## ordered Cd0.5Hg0.5Te (space group P-4m2, tetragonal), 2 + 2 superlattice
GW (G0W0 from r²SCAN) results
computed energy gap: 0.50 eV

## Br1 Cl1 Cu1 Li4 N1 (space group Imm2, orthorhombic)
LDA results
ΔEf: -1.17 eV atom⁻¹

## ordered Hg0.2Zn0.8Se0.8Te0.2 (space group Imm2, orthorhombic)
PET-MAD-S 1.6 (machine-learned potential) results
Hill shear modulus: 24.95 GPa
Hill Young's modulus EH: 65.03 GPa
polycrystalline Poisson's ratio ν (Hill average): 0.303
polycrystalline longitudinal sound velocity: 3.838 km s⁻¹
transverse acoustic velocity vT in polycrystalline form: 2.040 km s⁻¹
ΘD (elastic): 231.8 K

## Fe1 Hf2 Rh1 (space group P4/mmm, tetragonal)
PET-OMat-S (machine-learned potential) results
elastic modulus C44: 58.89 GPa
polycrystalline Poisson's ratio ν (Hill average): 0.370
polycrystalline longitudinal sound velocity: 4.210 km s⁻¹
transverse acoustic velocity vT in polycrystalline form: 1.915 km s⁻¹
ΘD (elastic): 252.5 K

## Al4 Gd1 Y1 (space group F-43m, cubic)
r²SCAN results
electronic density of states near the Fermi level (within about 0.2 eV): 0.431 states/eV per atom
spin polarization P close to the Fermi level: -29.83 %
highest spin magnetic moment among all atomic sites: 7.451 μ_B

## krypton (space group P63/mmc, hexagonal), at 3 GPa
HSE06+D3 results
computed min. direct gap: 8.938 eV
experiment: Kr (solid, Fm-3m) at ambient pressure: band gap = 11.7 eV (from Wannier series limit, n=2 and 3 lines, optical exciton series)

## ordered RbMgAs0.5Sb0.5 (space group P4mm, tetragonal)
PBEsol results
direction-averaged hole mass mh (harmonic mean): 0.511 m0
Hill shear modulus: 15.59 GPa
Hill Young's modulus EH: 38.39 GPa
elastic modulus C11: 57.49 GPa
elastic modulus C12: 8.01 GPa

## Ba2MgCrO6 (space group Fm-3m)
PBEsol results
remark: without LO-TO splitting
highest Γ-point phonon frequency: 720 cm-1

## B2 Pt1 Rh1 (space group I-4m2, tetragonal), at 3 GPa
PBEsol results
lowest zone-center optical phonon frequency (negative if imaginary): 118.1 cm-1

## C2 Nb3 (space group R-3c, rhombohedral)
PBEsol results
ΔEf: -0.61 eV atom⁻¹

## Na2 S2 Sc1 Se2 Y1 (space group P2/m, monoclinic)
PBEsol results
average volume per atom: 22.3 A^3/atom

## C1 O2 Ti6 (space group P-31m, trigonal)
MACE-MPA-0 (machine-learned potential) results
average volume per atom: 12.4 A^3/atom

## Ca6 O2 Se3 (space group C2/m, monoclinic)
PBEsol results
remark: without LO-TO splitting
highest Γ-point phonon frequency: 302 cm-1

## Ge1 Si1 W1 (space group P3212, trigonal)
HSE06 results
lowest zone-center optical phonon frequency (negative if imaginary): 133.7 cm-1

## moganite (SiO2) (space group C2/c), +0.5% biaxial strain in the (010) plane
HISS results
computed min. direct gap: 9.038 eV
experiment: unstrained SiO2 (P42/mnm): optical gap = 8.75 eV (single crystal, 290 K, optical absorption threshold)

## Au1 P1 Sr2 (space group R3m, rhombohedral)
WC results
lowest zone-center optical phonon frequency (negative if imaginary): 64.73 cm-1

## Bi1 Hf2 K1 O6 (space group P4mm, tetragonal)
HSE06 results
CBM effective mass: 1.30 m0

## Gd3 O1 Sc1 (space group Pm-3m, cubic), at 3 GPa
HSE06 results
remark: not the ground state
magnetic moment: 4.92 μB per atom

## Ag1 F4 La1 (space group P4/mmm, tetragonal)
PBEsol results
Hill shear modulus: 21.71 GPa
Hill Young's modulus EH: 59.42 GPa
elastic modulus C11: 140.9 GPa
elastic modulus C12: 65.09 GPa
elastic modulus C13: 47.65 GPa

## RuPSe (space group P21/c)
HSE06 results
computed energy gap: 0.95 eV

## Sr2Ru4Ge2AsP (space group Amm2), +2% biaxial strain in the (100) plane
AM05 results
remark: doubtful
electronic density of states near the Fermi level (within about 0.2 eV): 0.452 states/eV per atom

## xenotime-type gadolinium arsenate
PBE0 results
remark: without LO-TO splitting
highest Γ-point phonon frequency: 895 cm-1
experiment: highest zone-centre phonon = 887 cm⁻¹ (polarised Raman)

## Hf1 Pt5 (space group Cmmm, orthorhombic)
AM05 results
computed energy gap: 0.00 eV

## Ge2 Nb2 Ta1 Ti1 (space group P4mm, tetragonal)
AM05 results
electronic density of states near the Fermi level (within about 0.4 eV): 0.531 states/eV per atom